First-principles data

formula  space group  experimental value  functional  calculated VBM–CBM gap [eV]
Bi2Te2S  R3m  Bi2Te2S (R-3m): band gap 0.22 eV (polycrystal, from the Seebeck coefficient against temperature)  PBE+D3  0.58